Zr3Nb2Ge3 in P63/mcm, no. 193; r2SCAN; atomic volume 18.6 Å³ per atom
Cd2P2O7 in C2/m, no. 12; r2SCAN+D4; atomic volume 12.4 Å³ per atom [expt.: Cd2P2O7 (P-1): volume 12.12 Å³/atom (292 K, diffraction)]
Ca2MgH6 in I4/mmm, no. 139; PBEsol; atomic volume 10.6 Å³ per atom
Rb2MgCl4 in I4/mmm; r2SCAN; atomic volume 28.9 Å³ per atom
BaZnOS in Cmcm, no. 63; r2SCAN; atomic volume 19.5 Å³ per atom [expt.: volume 19.47 Å³/atom (240 K, diffraction)]
half-Heusler TaIrSn; r2SCAN; atomic volume 19.8 Å³ per atom
Li2Ca3S4 in P63mc; r2SCAN; atomic volume 20.6 Å³ per atom
Rb2S in Pnma, no. 62; r2SCAN+rVV10; atomic volume 34.1 Å³ per atom [expt.: Rb2S (Fm-3m): volume 37.31 Å³/atom (diffraction)]
Pt6B2Bi in R-3m, no. 166; r2SCAN; atomic volume 15.6 Å³ per atom
BaInGeH in P63mc, no. 186; r2SCAN+rVV10; atomic volume 24.7 Å³ per atom
Zr2TlPbN in P3m1, no. 156; r2SCAN; atomic volume 21.4 Å³ per atom
ilmenite CdSnO3; r2SCAN+rVV10; atomic volume 12.9 Å³ per atom
Li5AlSe4 in P21/m; r2SCAN; atomic volume 19.4 Å³ per atom
Pt3Ga2Ge5 in I4/mmm, no. 139; r2SCAN; atomic volume 17.4 Å³ per atom
CsBaRh4Ge4 in P4/mmm, no. 123; r2SCAN; atomic volume 23.2 Å³ per atom
La2O2Se in I4/mmm, no. 139; r2SCAN; atomic volume 20.7 Å³ per atom [expt.: La2O2Se (P-3m1): volume 20.44 Å³/atom (diffraction)]
Bi2MnO6 in P312; r2SCAN+U; atomic volume 13.3 Å³ per atom
Cd2SCl2 in P-3m1; r2SCAN+rVV10; atomic volume 22.8 Å³ per atom
Rb2TiI6 in Fm-3m; r2SCAN+rVV10; atomic volume 39.9 Å³ per atom
Li3SrAlS4 in I222, no. 23; PBE; atomic volume 20.3 Å³ per atom
Bi2ThO4S in R-3m, no. 166; r2SCAN+rVV10; atomic volume 16.9 Å³ per atom
Cs2Pt3Tl5 in R-3m, no. 166, no spin; r2SCAN; atomic volume 41.0 Å³ per atom
NaAs4O6Cl in R3m, no. 160; vdW-DF3-opt2; atomic volume 17.4 Å³ per atom
BaCaSi in Pnma; PBE; atomic volume 33.1 Å³ per atom